Computed values

LDA run on intermetallic TiWRe2 (space group Fm-3m) finished: magnetic moment = 0.00 Bohr magnetons per atom
HSE06 run on Sc2SiO5 (scandium oxyorthosilicate) (space group C2/c) finished: optical permittivity ε_opt = 3.28, lowest optical phonon frequency ω_opt(Γ) = 123 cm-1, highest phonon frequency at Γ with the non-analytical term correction = 1063 cm-1
r²SCAN+rVV10 run on NbU8Sb8Te7 (space group I4mm) (remark: the magnetic order is undecided) finished: magnetic moment = 0.85 Bohr magnetons per atom
r²SCAN+U+rVV10 run on chromium zirconium oxide CrZr2O6 (space group P-1) finished: magnetic moment = 0.22 Bohr magnetons per atom
r²SCAN run on intermetallic Nb5W4 (space group I4/mmm) finished: E_form = -0.04 eV atom⁻¹
r²SCAN run on scandium cobalt carbide ScCoC2 (space group P4/nmm) finished: mean atomic volume = 10.0 Å³ per atom
r²SCAN run on intermetallic ScPdSn (space group P-62c) finished: surface energy γ of the lowest-energy face in its most stable termination = 1.06 J/m²
band alignment in G0W0 (on r²SCAN's bands) run on double perovskite UMgBa2O6, (110) surface plane (remark: edges about 1.0 eV higher on a face of like energy) finished: G0W0 ionization potential of the most stable surface = 7.30 eV, G0W0 electron affinity of the most stable surface = 2.21 eV
r²SCAN run on YVO4 (yttrium orthovanadate) (space group I41/amd) finished: r2SCAN electronic dielectric constant = 3.96
r²SCAN run on scandium titanium oxide Sc2Ti2O7 (space group C2/m), (111) surface plane (remark: about 0.9 eV more on a face of like energy) finished: semi-local DFT electron affinity (EA) = 2.89 eV, ionisation potential from a semi-local functional = 7.08 eV
HSE06 run on Sc15Zn8SbO32 (space group R-3m) finished: E_form = -2.93 eV atom⁻¹
r²SCAN+rVV10 run on scandium indium selenide Sc2InSe (space group P4/nmm) finished: theoretical density = 5.34 g cm⁻³, decomposition energy (negative if stable) = 193 meV atom⁻¹, cohesive energy (E_coh) = 4.47 eV atom⁻¹, DOS at EF = 0.64 per eV per atom
r²SCAN run on barium aluminum silicide Ba4AlSi3 (space group Pmm2), (001) surface plane finished: molecular NH3 adsorption energy (DFT, r2SCAN) = -0.51 eV
HSE06 run on Sn8Mg8Sb15As (space group C2) finished: mean atomic volume = 34.1 Å³ per atom
r²SCAN run on niobium aluminum carbide Nb3AlC2 (space group P63/mmc), point defect He_i finished: single-atom helium binding energy in the host = -3.56 eV, volume occupied by a single inserted He atom = 7.2 Å^3, change in total magnetization of the cell upon insertion of one He atom = 0.00 Bohr magnetons
r²SCAN run on lutetium bismuth manganese oxide Lu7Bi8MnO32 (space group C2), (1-11) surface plane finished: surface energy γ = 1.03 J/m²
r²SCAN run on scandium boride ScB4 (space group P4/mbm), (111) surface plane finished: surface energy γ = 1.79 J/m²
HSE06 run on monoclinic aluminum niobate (space group C2/m) finished: computed direct gap Eg^dir = 4.91 eV
r²SCAN+rVV10 run on potassium scandium sulfide KScS2 (space group R-3m) finished: theoretical density = 2.71 g cm⁻³, decomposition energy (negative if stable) = -102 meV atom⁻¹, cohesive energy (E_coh) = 4.88 eV atom⁻¹
HSEsol run on Y18Cu6TiSi5S42 (space group R3) finished: mean atomic volume = 19.4 Å³ per atom
r²SCAN run on intermetallic YMgCo2Ni2 (space group Imm2) finished: E_form = -0.19 eV atom⁻¹
HSEsol run on In8Ag8Te15S (space group C2) finished: theoretical density = 6.01 g cm⁻³, decomposition energy (negative if stable) = 6 meV atom⁻¹
r²SCAN run on YNbN2 (space group P63/mmc), (0001) surface finished: surface energy γ = 2.68 J/m²
r²SCAN+rVV10 run on barium mercury iodide Ba2HgI6 (space group P21/c), neutral point defect V_I, I-rich finished: E_form = 1.89 eV
r²SCAN run on Zr6ON2 (space group Pnnm) finished: E_form = -1.58 eV atom⁻¹
r²SCAN run on titanium tin antimonide Ti4SnSb (space group P-6m2), (11-20) surface plane (remark: on (11−20), next to Ti) finished: DFT-r2SCAN energy of side-by-side H2O dissociation products = -1.84 eV
r²SCAN run on perovskite copper selenite finished: maximum local magnetic moment = 0.66 Bohr magnetons, Js = 0.20 T, energy of the lowest non-ferromagnetic order relative to the ferromagnetic state = 5 meV per magnetic atom [experimental value: saturation moment per atom 0.14 μB (powder, magnetometry); CuSeO3 (P21/c): ordered moment 0.73 μB (for Cu, the larger of two copper sites' moments, at 1.5 K, by neutron diffraction, on a powder and a single crystal)]
an estimate of Ce³⁺'s light (r²SCAN+U ΔSCF and a learned potential's force constants) run on YCa2SbO6 (space group P21/c) finished: estimated Ce³⁺ Stokes shift = 0.31 eV, estimated bandwidth of each component of the Ce³⁺ emission doublet at 300 K = 260 meV
r²SCAN+rVV10 run on intermetallic BaPd2Bi2 (space group P21/m) finished: mean atomic volume = 26.1 Å³ per atom
r²SCAN+rVV10 run on Th2AsTe2 (space group P-3m1) finished: bulk elastic modulus = 34 GPa
r²SCAN run on intermetallic Fe3Pb2 (space group R-3m) finished: theoretical density = 10.79 g cm⁻³, decomposition energy (negative if stable) = 286 meV atom⁻¹, cohesive energy (E_coh) = 3.64 eV atom⁻¹, DOS at EF = 0.60 per eV per atom
r²SCAN+rVV10 run on zinc gallium selenide Zn3Ga2Se6 (space group P3m1) finished: shear modulus = 21 GPa, elastic modulus = 57 GPa